Computed values

| Formula | Symmetry | System | observed | Functional | Volume [Å³ per atom] |
|---|---|---|---|---|---|
| HfAuIn | Cmcm | - | - | GGA-PBEsol | 21.0 |
| ScAg2GaS4 | I-4 | - | - | HSE12s | 23.2 |
| BaAu | P63/mmc | - | BaAu (Pnma): volume 32.83 Å³/atom (diffraction) | r²SCAN | 34.9 |
| MgZn7S4Se4 | P3m1 | - | - | PET-OMat-S (machine-learned potential) | 22.3 |
| WAg5 | R32 | - | - | SevenNet-0 (machine-learned potential) | 17.9 |
| Zr5Ir | Cmmm | - | - | PET-OMat-S (machine-learned potential) | 20.6 |
| NbCu2 | Immm | - | - | r²SCAN | 13.7 |
| CsNaGe2F6 | Pm | - | - | LDA | 20.2 |
| PdSe2F | C2221 | ε_[100] = +2%, uniaxial | - | HSE | 19.2 |
| Ta2CoRu5 | I4/mmm | - | - | OFR2 | 14.0 |
| SrMgZn2Ga2 | P-3m1 | - | - | optB88-vdW | 20.9 |
| CoCu2In2 | P3m1 | P = 16 GPa | - | HSE | 14.9 |